Simulation summary

BEEF-vdW predicts that Pb2Fe2OS2F2 (space group I4/mmm) (-3% biaxial strain parallel to (001)) has a volume per atom of 16.7 Å^3/atom.

DFT-PBEsol gives AgHg2AlSe2S2 (space group Cm) an enthalpy of formation of -0.38 eV/atom.

hybrid DFT (HSE06) predicts that GaAl3N2As2 (space group P3m1) (same cell size and shape as GaAl3N2P2) has a theoretical bandgap energy of 0.00 eV.

rVV10 predicts that YAlI4 (space group C2/m) (same cell size and shape as YGaI4) has a lowest zone-center optical phonon frequency (negative if imaginary) of 35.40 cm⁻¹.

DFT-PBEsol predicts that AgMnInSe3 (space group P1) (remark: doubtful: the gap is so narrow that the bands may be inverted) has a me* of 0.09 m_e.

N12 predicts that ordered Sn0.125Ge0.75Si0.125 (space group P3m1) (at 1 gigapascals) has a volume per atom of 23.4 Å^3/atom.

HSE12s predicts that rhombohedral Sb (space group R-3m) (+3% biaxial strain parallel to (10-10)) has a volume per atom of 32.4 Å^3/atom. Experimentally, unstrained Sb (R-3m) has a volume of 29.96 Å³/atom (4 K, diffraction).

DFT (LDA) gives CuPt-ordered GaP0.5As0.5 a theoretical bandgap energy of 0.97 eV. Measurements on GaP0.5As0.5 (alloy, F-43m) find a band gap of 2.0 eV (300 K).